Calculated properties

Measurements on SrCuO2 (Cmcm) find a highest zone-centre phonon of 580 cm⁻¹ (single crystal, polarized far-infrared reflectivity fit).
Q: What does HSE06 hybrid DFT give for SrCuO2 (Cmcm) (remark: without LO-TO splitting)?
A: The highest-frequency Γ mode without LO–TO splitting is 585 1/cm.

Q: What does HSE06 hybrid DFT give for B2NP (P3m1) (+2% biaxial strain in the (10-10) plane)?
A: The lowest ω_opt(Γ) (< 0 if imaginary) is 296.6 1/cm.

Task: estimate the r2SCAN meta-GGA result for Ga2BP3 (Imm2).
Answer: CBM effective mass 0.33 mₑ

Task: estimate the DFT-LDA result for Ga2Al4N5P (P3m1).
Answer: E_f -1.10 eV atom⁻¹

Task: estimate the PET-OMAD-S (machine-learned potential) result for Si2CSn (Fmm2) (+3% biaxial strain in the (010) plane) (remark: without LO-TO splitting).
Answer: highest-frequency Γ mode without LO–TO splitting 655 1/cm

Q: What does DFT (PBEsol) give for WNbSi (Pmmn)?
A: The K0 is 233 GPa.

Q: What does DFT (PBEsol) give for Na6S2Se (I4/mmm)?
A: The total (electronic + ionic) dielectric constant is 7.0.

Task: estimate the MGGAC result for MnNiPdSe6 (P312) (remark: not the ground state).
Answer: net spin moment 0.37 μB/atom